Calculated properties

Calculations on the (010) facet of HfTaNbC$_3$ in Imm2 (t$_{film}$ = 4.5 Å) with DFT-PBEsol yield a work function of 3.3 eV. Calculations on Nb$_3$C$_2$ in P4/mbm with SCAN yield a density of states within about 0.4 eV of the Fermi level of 0.426 states/eV per atom. Calculations on an isolated sheet of r-boron nitride (4L) with vdW-DF2 (remark: doubtful) yield an ionization energy of 5.8 eV. Calculations on Ag incorporated on the Pt sublattice (AgPt) (next to 2 Li and 10 Pt) in LiPt$_7$ in Fm-3m (substitution level 1/28) with DFT (LDA) yield a density of states within about 0.4 eV of the Fermi level of 1.016 states/eV per atom. Calculations on the (10-11) surface of In in R-3m (8.6 Å film) with WC yield a density of states within about 0.2 eV of the Fermi level of 0.495 states/eV per atom. Calculations on HfZrC in Pmn2$_1$ with DFT (LDA) yield an energy of formation of -0.6 eV/atom. Calculations on the (100) facet of LaRhSi$_3$ in I4mm (t$_{film}$ = 6.4 Å) with DFT-r2SCAN yield a theoretical band gap of 0.0 eV. Measurements on bulk LaRhSi3 (I4mm) find a band gap of 0 eV (a metal, no gap). Calculations on the (010) facet of RhPtO$_4$ in Cmmm (t$_{film}$ = 6.4 Å) with PET-OMat-S (machine-learned potential) yield a surface energy of 1.0 J/m2. With DFT (LDA), we obtain for an isolated sheet of CrGaS$_2$Br$_2$ in Pmm2 (2L) an ionization energy of 6.0 eV. Calculations on a neutral Al vacancy (VAl) (site 1 of 3) in YAl$_3$O$_6$ in R3 (vs. pure elements, 40 atoms/cell) with SevenNet-0 (machine-learned potential) yield a defect formation energy of 10.1 eV. Calculations on a neutral Cu interstitial in In3Al2P5 in Imm2 (30-atom cell, from the pure elements) with DFT-PBEsol yield a defect formation energy of 1.8 eV. With PBEsol+D3, we obtain for a neutral Mg interstitial ($\mathrm{Mg_{i}}$) in B4 magnesium monoxide (in the magnesium-rich limit, using a cell of 36 atoms) (remark: doubtful: it includes the strain energy of another functional's geometry) a defect formation energy of 4.3 eV. With SCAN, we obtain for the (010) facet of In$_4$GaP$_4$As in Cm (t$_{film}$ = 6.2 Å) a theoretical band gap of 0.8 eV. With DFT-PBEsol, we obtain for a neutral O interstitial ($\mathrm{O_{i}}$) in antifluorite dilithium oxide (in the lithium-rich limit, using a cell of 48 atoms) a defect formation energy of 6.8 eV. With LAK, we obtain for the (11-20) facet of Ag$_2$LiCl$_2$Br in P3m1 (t$_{film}$ = 3.8 Å) (remark: doubtful: it includes the strain energy of another functional's geometry) a surface energy of 0.2 J/m2. Calculations on ilmenite-type NaNbO3 in R-3 with DFT-PBEsol yield a lattice constant a of 5.331 Å, a lattice constant c of 15.61 Å, a density of 4.252 g/cm³, a mean distance to the nearest neighbour of 1.986 Å and a shortest distance between two atoms of 1.893 Å. In experiments on it, a = 5.335, c = 15.611 Å (diffraction). In experiments on NaNbO3 (natroniobite), the density is 4.4 g/cm³ (natural mineral). Calculations on β-H$_2$NiO$_2$ with DFT-HSE06 yield a theoretical widest gap near the Fermi level of 4.774 eV, a theoretical gap between filled and empty levels of 4.774 eV and a largest spin moment on one atom of 1.729 μB. In experiments on H2NiO2 (P-3m1), the optical gap is 3.7 eV (approximate, p-type, discharged electrode material, optical absorption) and the ordered moment is 2 μB (beta, brucite type, powder, for Ni, neutron diffraction). With optB88-vdW, we obtain for Ba2BiSb2 in C2/m a density of states within about 0.4 eV of the Fermi level of 0.421 states/eV per atom. Calculations on InB$_2$N$_3$ in Cm with DFT-PBE yield a lattice constant a of 4.808 Å, a lattice constant b of 8.255 Å, a lattice constant c of 3.576 Å, a density of 4.470 g/cm³, a mean distance to the nearest neighbour of 1.570 Å and a mean distance from In to its 4 nearest neighbours of 2.155 Å. Calculations on the (010) facet of Ga$_2$AlPAs$_2$ in Imm2 (t$_{film}$ = 18.0 Å) with DFT (LDA) yield an electron affinity of 4.3 eV. With DFT-HSE06, we obtain for Fe incorporated on the Mn sublattice (FeMn) in CaMnAsBi in I-4m2 (+3% biaxial strain in the (001) plane (indexed on the ordered cell), 1 in 10) (remark: doubtful: the k-mesh, or the interpolation on it, may be too coarse) a net spin moment of the cell of 1 μB. Calculations on Ba4HfZrSi4O16 in P4 with SevenNet-0 (machine-learned potential) yield an energy of formation of -3.1 eV/atom. Calculations on Hg on a lattice site (HgGa) in elemental gallium-I (substitution level 1/32) with DFT-PBE (remark: doubtful) yield a substitution energy of 0.2 eV. Calculations on Al incorporated on the Cd sublattice (AlCd) in CdZnS$_2$ in P-4m2 (substitution level 1/8) with DFT-r2SCAN yield a substitution energy of 0.4 eV.